{"formula": "VTa4NbC6", "sg": "P-3m1", "case": "neutral V vacancy, 48-atom cell, from the pure elements", "xc": "DFT-PBEsol", "remark": "doubtful", "defect formation enthalpy ΔH_f [eV]": 4.8}
{"formula": "TiPd2Au4", "sg": "C2/m, No. 12", "case": "(100) face, slab thickness = 13.5 Å", "xc": "mBEEF", "DOS within ~0.2 eV of E_F [states/eV per atom]": 0.520}
{"formula": "Ru2BiO6", "sg": "P-31m, No. 162", "case": "(11-20) face, slab thickness = 10.4 Å", "xc": "hybrid DFT (HSE06)", "calculated band gap [eV]": 0.0}
{"formula": "Pd8AgGa2", "sg": "C2/m, No. 12", "xc": "hybrid DFT (HSE06)", "remark": "doubtful: it includes the strain energy of another functional's geometry", "formation enthalpy [eV atom⁻¹]": -0.5}
{"formula": "RbCuC2", "sg": "P42/mmc, No. 131", "case": "neutral Rb_i defect, vs. pure elements, 32 atoms/cell", "xc": "DFT (LDA)", "remark": "doubtful: it includes the strain energy of another functional's geometry", "defect formation enthalpy ΔH_f [eV]": -0.1}
{"formula": "LiAgSc2Se4", "sg": "I-4", "xc": "DFT-PBEsol", "effective mass of electrons [mₑ]": 1.06}
{"formula": "MgLa2IrO6", "sg": "P21/c", "case": "(010) surface, 11.2 Å film", "xc": "DFT (r2SCAN)", "electron affinity [eV]": 4.3}
{"formula": "CdHg2S2Se", "sg": "Cmc21, No. 36", "case": "P_S defect, site fraction 1/12", "xc": "r2SCAN+SOC", "remark": "doubtful: it includes the strain energy of another functional's geometry", "substitution energy E_sub [eV]": 1.6}
{"formula": "ScHf5N5", "sg": "P-1", "case": "neutral N interstitial, 33-atom cell", "xc": "hybrid DFT (HSE06)", "DOS within ~0.4 eV of E_F [states/eV per atom]": 0.232}
{"formula": "TaPt2Se2S3Te", "sg": "Cm, No. 8", "xc": "DFT-PBEsol", "remark": "doubtful: it includes the strain energy of another functional's geometry", "formation enthalpy [eV atom⁻¹]": -0.5}
{"formula": "Sr2GdO4", "sg": "Pbam", "case": "(010) surface, 5.0 Å film", "xc": "DFT-PBEsol", "average nearest-neighbor distance ⟨d_NN⟩ [Å]": 2.258, "extent of the slab's atomic coordinates along the surface normal [Å]": 3.709, "minimum interatomic distance [Å]": 2.175}
{"formula": "NiAu2In", "sg": "I4/mmm, No. 139", "case": "(100) face, slab thickness = 6.1 Å", "xc": "DFT (r2SCAN)", "DOS within ~0.2 eV of E_F [states/eV per atom]": 0.584}
{"formula": "La3CdAlS7", "sg": "P63, No. 173", "case": "neutral V_S defect (site 2 of 3), 24-atom supercell", "xc": "DD-r2SCANH", "calculated widest DOS gap near the Fermi level E_F [eV]": 2.527, "calculated energy separation between the highest filled and lowest empty states [eV]": 2.527}
{"formula": "8H polytype of cadmium diiodide", "sg": "P3m1, No. 156", "case": "Se_I defect (site 2 of 8), site fraction 1/24", "xc": "DFT (LDA)", "total magnetic moment per cell [Bohr magnetons]": 1, "maximum atom-resolved spin moment [Bohr magnetons]": 0.688}
{"formula": "Si2CN4", "sg": "Aea2, No. 41", "case": "Ir_Si defect, site fraction 1/8", "xc": "hybrid DFT (HSE06)", "calculated widest DOS gap near the Fermi level E_F [eV]": 1.684, "calculated energy separation between the highest filled and lowest empty states [eV]": 1.684, "total magnetic moment per cell [Bohr magnetons]": 1, "maximum atom-resolved spin moment [Bohr magnetons]": 0.426}
{"formula": "Nb7Fe6", "sg": "R-3m, No. 166", "case": "(10-11) face, slab thickness = 8.4 Å", "xc": "MACE-MPA-0 (machine-learned potential)", "surface energy per unit area [J/m²]": 2.4}
{"formula": "Au8Ag3In2", "sg": "Cmmm, No. 65", "case": "(110) face, slab thickness = 21.0 Å", "xc": "AM05", "remark": "doubtful: it includes the strain energy of another functional's geometry", "surface energy per unit area [J/m²]": 1.0}
{"formula": "YNiCuZn", "sg": "R3m", "case": "(11-20) surface, 8.3 Å film", "xc": "hybrid DFT (HSE06)", "remark": "doubtful: it includes the strain energy of another functional's geometry", "surface energy per unit area [J/m²]": 1.3}
{"formula": "GaB2P2Sb", "sg": "P3m1, No. 156", "case": "As_P defect (next to 3 B and 1 Ga), site fraction 1/8", "xc": "SCAN", "remark": "doubtful: it includes the strain energy of another functional's geometry", "substitution energy E_sub [eV]": 0.0}
{"formula": "ordered In0.5Ga0.5S0.5Se0.5", "sg": "P3m1, No. 156", "case": "2D form, layer count 4", "xc": "HSE06+D3", "average nearest-neighbor distance ⟨d_NN⟩ [Å]": 2.495, "out-of-plane distance between the outermost atoms [Å]": 29.90, "average interlayer spacing [Å]": 8.310}
{"formula": "TaW4S8Se2", "sg": "Cm, No. 8", "xc": "r2SCAN+D3(BJ)-ATM", "atomic volume [Å³/atom]": 19}
{"formula": "high-pressure clinoenstatite (magnesium metasilicate)", "sg": "C2/c, No. 15", "case": "C_O defect (4-fold site), site fraction 1/24", "xc": "DFT (r2SCAN)", "substitution energy E_sub [eV]": 9.1}
{"formula": "zinc silicon nitride", "sg": "R3m, No. 160", "case": "neutral Si_i defect, 28-atom supercell", "xc": "r2SCAN+D3(BJ)", "greatest distance moved by any host atom [Å]": 2.957}
{"formula": "barium magnesium tetrafluoride", "sg": "Cmcm, No. 63", "case": "(010) face, slab thickness = 7.2 Å", "xc": "hybrid DFT (HSE06)", "calculated band gap [eV]": 8.6, "experiment": "bulk BaMgF4 (Cmc21): optical gap = 9.5 eV (absorption onset from transmission and excitation spectra)"}